compound  symmetry  case  method  remark  result  experiment
BaCu3Ga4  P4/mmm  neutral Cu vacancy (8-fold site), 32-atom cell, from the pure elements  PET-OMAD-S (machine-learned potential)  -  formation energy 0.78 eV  -
InGaSeTe  Cm, No. 8  -  r2SCAN+D3(BJ)-ATM+SOC  -  hole mass (harmonic mean over directions) 0.208 m_e  -
A15 Mo₃Si  Pm-3n, No. 223  V_Si⁰, cell size N_atoms = 32  DFT-PBE  -  density of states within about 0.4 eV of the Fermi level 0.496 states/eV per atom  -
δ-TiN (001) surface  -  6.4 Å thick film  LDA (VWN)  -  density of states within about 0.2 eV of the Fermi level 0.402 states/eV per atom  -
VW₃Si₈ (010) surface  Immm, No. 71  3.9 Å thick film  DFT-PBE  -  surface energy 2.32 J/m²  -
HfZr₃Se₈  P-3m1, No. 164  freestanding sheet, 2 ML  rev-vdW-DF2  -  hole mass (harmonic mean over directions) 0.176 m_e  -
Sc4InN5  C2/m  (100) surface, 9.2 Å film  DFT (r2SCAN)  -  surface energy 3.44 J/m²  -
AgCuAl  Imm2  Cd substituting for Al, 20% Cd  DFT (LDA)  -  density of states within about 0.4 eV of the Fermi level 0.226 states/eV per atom  -
Sr₂HfTiO₆  Fm-3m, No. 225  -  DFT-PBEsol  -  highest zone-centre vibration of the computed cell 855.1 cm⁻¹  -
TaW (010) surface  Cmm2, No. 35  6.9 Å thick film  EAM (force field)  -  surface energy 2.25 J/m²  -
GaAl3N4  Cm  (010) surface, 6.3 Å film  HSE06@PBE  -  calculated band gap 3.82 eV  Al0.75Ga0.25N (alloy, wurtzite, P63mc): band gap = 5.25 eV (film, 300 K, deep-UV photoluminescence)
EuLuHgCd  I-4m2, No. 119  -  MACE-MPA-0 (machine-learned potential)  -  energy of mixing from Eu2HgCd and Lu2HgCd in the Fm-3m structure 40.70 meV/atom  -
rocksalt LuS (001) surface  Fm-3m, No. 225  10.6 Å thick film  DFT-PBE  doubtful: it includes the strain energy of another functional's geometry  surface energy 0.54 J/m²  -
WMoTe₄  -  freestanding sheet  DFT-PBE  -  ionization energy 4.75 eV  -
Hf₂TiN₃  I4/mmm, No. 139  V_N⁰ (next to 5 Hf and 1 Ti), 30-atom host supercell, chemical potentials taken from the elemental phases  DFT-PBEsol  -  formation energy 3.68 eV  -
α-WP₂  -  -  DFT (LDA)  -  density of states within about 0.2 eV of the Fermi level 0.289 states/eV per atom  -
W₂Se₃Te  P3m1, No. 156  Ta_W (next to 6 Se), on 1 of 8 sublattice sites  DFT (LDA)  doubtful: it includes the strain energy of another functional's geometry  substitution energy -0.83 eV  -
TiSnO₄ (010) surface  Cmmm, No. 65  10.1 Å thick film  MACE-MPA-0 (machine-learned potential)  -  surface energy 0.83 J/m²  -
zincblende CdTe (110) surface  F-43m, No. 216  4.7 Å thick film  revPBE+D3(BJ)  doubtful: it includes the strain energy of another functional's geometry  surface energy 0.38 J/m²  -
MnCoNi₂  Pmmm, No. 47  -  MEAM (force field)  without LO-TO splitting  highest zone-center phonon 292 cm⁻¹  -
BN  P-6m2, No. 187  C_N (site 2 of 2), 7.14% C doping  rev-vdW-DF2  -  lattice constant a 2.525 Å; lattice constant c 6.456 Å; mean distance from the doped site to its 3 nearest neighbours 1.511 Å; change in volume per atom 0.834 %  -
AgCuSn  -  film with its surfaces parallel to the (001) planes, thickness: approx. 13 Å  PBEsol+D3(BJ)  doubtful  density of states within about 0.2 eV of the Fermi level 0.348 states/eV per atom  -
wurtzite AlN  P63mc  neutral N vacancy, 36-atom cell  DFT-PBE  -  calculated widest gap near the Fermi level 2.736 eV; calculated gap between filled and empty levels 0.000 eV  undoped AlN (wurtzite, P63mc): band gap = 6.2 eV (300 K, direct)
Sb₂SeTe₂ (010) surface  Pm, No. 6  10.5 Å thick film  DFT-PBE  -  ionization energy 4.86 eV  -
MgCd3Zn4O8  P3m1  -  DFT-PBEsol  -  hole mass (harmonic mean over directions) 0.308 m_e; energy of mixing from CdZnO2 and MgZnO2 in the P3m1 structure -0.759 meV/atom  -
zincblende GaP (110) surface  -  15.4 Å thick film  PET-OMat-S (machine-learned potential)  -  surface energy 0.74 J/m²  surface energy = 1.9 J/m² (zinc-blende, (110) face)
ZnSnN₂ (11-20) surface  P-6m2, No. 187  5.4 Å thick film  PBE+D3  doubtful: it includes the strain energy of another functional's geometry  surface energy 1.14 J/m²  -
InGaTe₂ (11-20) surface  R-3m, No. 166  4.2 Å thick film  DFT (LDA)  -  ionization energy 5.36 eV  -
ferroelectric LiNbO₃ (11-20) surface  R3c, No. 161  7.7 Å thick film  DFT-PBEsol  -  calculated band gap 2.90 eV  bulk LiNbO3 (ferroelectric, R3c): optical gap = 3.78 eV (direct, optical absorption)
NaO₃Cl (001) surface  P2₁/m, No. 11  12.4 Å thick film  HSE06@PBE  -  ionization energy 7.84 eV  -
Ni2AuInBi  P3m1  -  DFT-PBEsol  -  bulk modulus 115 GPa  -
Ga₂TeSe  R3m, No. 160  As_Te, ε_biaxial = -1%, strain plane (0001) in the ordered-cell basis, doping level 1/7  PET-MAD-S 1.6+D3(BJ) (machine-learned potential)  -  substitution energy 0.48 eV  -